HSEsol run on Sr8ZnIn14GeSe16S16 [Pm] finished: E_f = -1.16 eV per atom
r²SCAN run on Fe7Co8Te2 [P4mm] finished: bulk elastic modulus = 119 GPa
r²SCAN run on Y11HfGe6Se6 (10-2) [C2] finished: H2 adsorption energy ΔE_ads in the molecular state from r2SCAN = -0.34 eV
HSE06 run on rubidium lanthanum tantalate [P4/mmm] finished: mean atomic volume = 15.4 A^3/atom
r²SCAN run on Pb2AcBr2F5 [C2/m] finished: bulk elastic modulus = 37 GPa
r²SCAN run on YHfB3Sb [P-6m2] finished: mean atomic volume = 15.2 A^3/atom
r²SCAN run on ThHfO4 [P2/c] (remark: without LO-TO splitting) finished: maximum zone-center phonon frequency (no LO-TO splitting) = 695 1/cm
r2SCAN+rVV10 run on BiTeSe [P-1] finished: E_f = -0.28 eV per atom
HSE06 run on cadmium chloride [P4_2/mnm] finished: calculated smallest valence-to-conduction band separation at the same k-point = 4.00 eV; vs expt.: CdCl2 (R-3m): band gap = 6.4 eV (single crystal, near-normal-incidence reflectance)
r²SCAN run on MgPtO2(OH)2 [P6_3/m] (remark: with most of the surface rearranged) finished: weighted surface energy of the Wulff shape = 0.53 J/m^2, dominant facet family's share of the equilibrium crystal shape (ECS) area = 80 %, flatness of the equilibrium crystal habit = 1, elongation of the equilibrium morphology = 2.95, equilibrium morphology sphericity = 0.80, 5 nm particle formation energy = -1.312 eV per atom
r²SCAN run on Li2Ba2SrCaSi2N6 [Cc] finished: E_f = -1.11 eV per atom
r²SCAN run on LiHf2ZrOs2Ir3Al2Si [Imm2] finished: calculated smallest valence-to-conduction band separation at the same k-point = 1.13 eV
HSE06 run on TlLa11Nb4O28 [Pm] finished: E_f = -3.23 eV per atom
r2SCAN, at 0 K, by one route run on Mg4Mo6O15 [Fmm2] finished: spontaneous polarisation = 32.2 μC/cm2
r2SCAN+U run on CuTcO4 [P3_121] finished: G = 5 GPa, modulus of elasticity in tension = 12 GPa
an optimally tuned hybrid (PBE-based) run on rock-salt SrTe [Fm-3m] finished: tuned fraction of short-range exact exchange = 41.4 %, Wannier function spread (tuning orbital) = 3.10 Å²
r²SCAN run on La4Co3Si3 [Amm2] finished: weighted surface energy of the Wulff shape = 0.75 J/m^2, dominant facet family's share of the equilibrium crystal shape (ECS) area = 53 %, flatness of the equilibrium crystal habit = 2.42, elongation of the equilibrium morphology = 1.01, equilibrium morphology sphericity = 0.80, 5 nm particle formation energy = -0.370 eV per atom
the study of adsorption in BEEF-vdW (on RPBE's structures) run on Zr2TiGe2C2 (0001) [P-3m1], slab: large finished: BEEF-vdW ensemble uncertainty in the H adsorption energy = 0.12 eV, standard deviation σ_BEEF of the binding energy of adsorbed OH = 0.18 eV, BEEF-vdW error estimate for the adsorption energy of H relative to that of OH = 0.09 eV
r²SCAN run on Hf3Si2N6 (0001) [R-3m] finished: H2O adsorption energy ΔE_ads in the molecular state from r2SCAN = -0.85 eV
r2SCAN+U run on Mg13Mn17O48 [P-1] finished: E_f = -2.12 eV per atom
r²SCAN run on RaHf2N3 [P-3m1], no spin finished: calculated VBM–CBM gap = 0.00 eV
PBEsol run on KTi5O4Te2 [P4/mmm] finished: mean atomic volume = 16.8 A^3/atom
r²SCAN run on Sr2HfTaO6 (100) [P2_1/c] finished: specific surface energy = 1.31 J/m^2
r²SCAN run on Hf2CSb2 [P-3m1] finished: calculated VBM–CBM gap = 0.00 eV
r2SCAN+rVV10 run on Li4Ag5CuCd4In10S24 [P1] finished: net spin moment = 0.00 μ_B/atom
r²SCAN run on Ca3Sc8ThO16 [Pm] finished: E_f = -3.63 eV per atom
r²SCAN run on La16O23(O2) [P1], (111) surface plane finished: specific surface energy = 0.76 J/m^2
r²SCAN run on BeZn2Si3As6 [I-42d], (107) surface (remark: may be polar) finished: specific surface energy = 0.93 J/m^2
a learned potential, on a structure that the potential relaxed and DFT didn't run on YHf2N2 [Immm] finished: MLIP-relaxed volume (no DFT relaxation) = 15.25 A^3/atom, MLIP formation energy (MLIP-relaxed structure, no DFT relaxation) = -1.530 eV per atom, MLIP energy above competing phases (MLIP-relaxed structure, no DFT relaxation) = 55 meV/atom
r2SCAN+rVV10 run on Ag2HgGeSe2S2 [C2], neutral Ag vacancy finished: vacancy-induced change in total magnetic moment = 0.00 Bohr magnetons
HSE06+D3 run on γ-GaSe [R3m] finished: calculated smallest valence-to-conduction band separation at the same k-point = 1.81 eV, calculated Eg (with SOC) = 1.71 eV, density = 5.21 g/cm3, formation energy with respect to competing phases = -85 meV/atom; vs expt.: band gap = 2.1 eV (Photoluminescence); GaSe (hexagonal): density = 5.03 g/cm³ (300 K)
HSE06 run on MnV4O8(AsO4)3 [P-4] finished: calculated VBM–CBM gap = 2.72 eV